Simulation summary

rhombohedral Al2PAs (11-20) surface (space group R3m), 11.8 Å film by DFT-PBE -> ionization energy 5.5 eV
Cd2PI (space group P3m1), (11-20) surface, 6.5 Å film by DFT-PBE -> ionization energy 5.3 eV
Sn2S3Se (space group Cm), sheet, 2 layers by r²SCAN+rVV10 (remark: doubtful) -> ionization energy 6.8 eV
AlInSeTe, two-dimensional crystal by PW91 (remark: doubtful) -> ionization energy 5.0 eV
rhombohedral BiSbSe2Te (space group R3m), two-dimensional crystal, 2 layers by RPBE+D3 -> ionization energy 5.4 eV
O'3-sodium nickel oxide (100) surface, 10.0 Å film by LDA+U -> ionization energy 6.5 eV
ZnO, (10-10) film, about 8 Å thick by PBE+D4 -> ionization energy 5.9 eV
4H-tin disulfide (space group P6_3mc), two-dimensional crystal, 2 layers by DFT (LDA) -> ionization energy 6.9 eV; vs experiment: SnS2 (P-3m1): ionisation energy = 6.44 eV (single crystal, 300 K, slight surface contamination, possible band bending, XPS)
hexagonal MoSSe (space group P6_3mc), two-dimensional crystal, 3 layers by HSE06@PBE (remark: doubtful) -> ionization energy 4.0 eV
theta-aluminum oxide (110) surface (space group C2/m), 8.6 Å film by HSE06@PBE -> ionization energy 7.8 eV
monoclinic GeSi2N4 (010) surface (space group P2_1/m), 4.4 Å film by DFT (LDA) -> ionization energy 6.3 eV
rhombohedral BiSbSeTe2 (space group R3m), two-dimensional crystal, 1 layer by PBE+D3(BJ) (remark: doubtful) -> ionization energy 5.2 eV
triclinic PtPdSe2S2 (space group P-1), two-dimensional crystal, 1 layer by DFT (LDA) -> ionization energy 5.5 eV
BaAg2S2 (space group P-3m1), (11-20) surface, 8.6 Å film by DFT-PBEsol -> ionization energy 4.0 eV
SiO2 (silica), (0001) slab, about 7 Å thick, with Se for the outermost O by HSE06@PBE -> ionization energy 7.2 eV
GaP (gallium phosphide), (110) facet, 7.8 Å film by DFT-PBE -> ionization energy 5.4 eV; vs experiment: ionisation energy = 6.01 eV ((110) face)
Mo3WS4Se4 (space group R3m), sheet, 2 layers by rVV10 (remark: doubtful) -> ionization energy 4.6 eV
trigonal Ca2NH (calcium nitride hydride) (space group P-3m1), (10-10) facet, 15.0 Å film by DFT-PBEsol -> ionization energy 2.0 eV
monoclinic YNbO4 (yttrium niobate) (space group P2/c), (001) facet, 10.5 Å film by BLYP -> ionization energy 7.1 eV
orthorhombic lithium indium selenide (010) surface, 8.6 Å film by r²SCAN+rVV10 -> ionization energy 6.3 eV
trigonal GeSiCSn (11-20) surface (space group P3m1), 3.7 Å film by DFT (LDA) -> ionization energy 5.0 eV
rocksalt calcium selenide (110) surface (space group Fm-3m), 8.3 Å film by PBE0@PBE -> ionization energy 5.5 eV
HInO2 (space group Pmn21), (100) surface, 9.8 Å film by revPBE+D3(BJ) -> ionization energy 6.4 eV
Ga2CS (space group R3m), (11-20) surface, 7.0 Å film by PW91 -> ionization energy 5.2 eV
tetragonal Ba2Te3 (110) surface (space group I4_1md), 9.4 Å film by rSCAN -> ionization energy 4.6 eV
monoclinic BiSnSbTe4 (space group C2/m), two-dimensional crystal, 2 layers by r²SCAN+rVV10 -> ionization energy 4.9 eV
rocksalt magnesium sulfide (001) surface, 7.8 Å film by RPBE+D3 -> ionization energy 5.5 eV
cubic Cs2SnCl6 (cesium tin(IV) chloride) (space group Fm-3m), (111) facet, 5.8 Å film by DFT (LDA) -> ionization energy 7.0 eV
monoclinic PdRuGe2 (100) surface (space group P2_1), 4.8 Å film by DFT-PBEsol -> ionization energy 4.8 eV
beta-silicon nitride (0001) surface, 4.4 Å film by DFT-PBE -> ionization energy 5.8 eV
WSSe (space group R3m), sheet, 1 layer by DFT (LDA) (remark: doubtful) -> ionization energy 5.5 eV
BiSbSe3 (space group Pnma), (100) surface, 5.8 Å film by PW91 -> ionization energy 5.5 eV